DFT results

orthorhombic MgInBr₃ (magnesium indium bromide) (Pnma, No. 62), (001)-oriented surface by r2SCAN+rVV10 => E_vac − E_VBM 5.77 eV
Na4OI2 (I4/mmm), (001) surface by r²SCAN => E_vac − E_VBM 4.79 eV
(121)-oriented orthorhombic Zn₃As₂O₆ surface (Pbam, No. 55) by r²SCAN => E_vac − E_VBM 6.42 eV
tetragonal Na₂ZnSnSe₄ (sodium zinc tin selenide) (I4̄, No. 82), (100)-oriented surface by r²SCAN => E_vac − E_VBM 6.07 eV
Zn5SeS4 (I-4), (210) surface by r²SCAN => E_vac − E_VBM 6.23 eV
tetragonal AuInTe₂ (gold indium telluride) (I4̄2m, No. 121), (001)-oriented surface by r2SCAN+rVV10 => E_vac − E_VBM 5.80 eV
(011)-oriented monoclinic CrSrO₄ surface, without spin polarization by r²SCAN => E_vac − E_VBM 7.43 eV
(0001)-oriented rhombohedral GaSiSe surface (R3̄m, No. 166) by r2SCAN+D4 => E_vac − E_VBM 5.71 eV
Sr3ZnON2 (P4/mmm), (110) surface by r²SCAN => E_vac − E_VBM 2.92 eV
icosahedral boron arsenide (B₆As), (101̄1)-oriented surface by r2SCAN+rVV10 => E_vac − E_VBM 5.94 eV
(110)-oriented rutile TiO₂ surface by r²SCAN => E_vac − E_VBM 7.60 eV [experiment: ionisation energy = 7.67 eV (single crystal, (110) face, UPS work function plus XPS valence-band edge)]
Sr4Se3S (R-3m), (01-18) surface by r2SCAN+rVV10 => E_vac − E_VBM 4.72 eV
(101̄)-oriented triclinic HgTeO₃ surface (P1̄, No. 2) by r²SCAN => E_vac − E_VBM 6.43 eV
(001)-oriented tetragonal In₃AgSb₂Te₂ surface (P4̄m2, No. 115) by r2SCAN+rVV10 => E_vac − E_VBM 5.39 eV
rhombohedral Sc₃TiO₆ (scandium titanium oxide) (R3̄, No. 148), (213̄4)-oriented surface by r2SCAN+rVV10 => E_vac − E_VBM 2.48 eV
Ga2SiS (I-42d), (110) surface by r2SCAN+rVV10 => E_vac − E_VBM 5.34 eV